Calculated properties

compound; symmetry; system; method; result; observed
trigonal CdZnSSe; #156; (0001) in-plane biaxial strain of -2.25%, no out-of-plane cell relaxation; PBEsol+D3(BJ)+U; computed smallest direct gap 0.749 eV; Cd0.5Zn0.5S0.5Se0.5 (wurtzite, P63mc): band gap = 2.45 eV (film, 300 K, optical transmission)
Sc2InHf2N5; R-3m; -; DFT (PBE); volume 13.1 Å³ per atom; -
orthorhombic CrMnTe2; #58; -0.75% biaxial strain parallel to (001); DFT-LDA; volume 18.8 Å³ per atom; -
CaCdZnTe3; P3m1; -; DFT (PBE); computed smallest direct gap 0.845 eV; -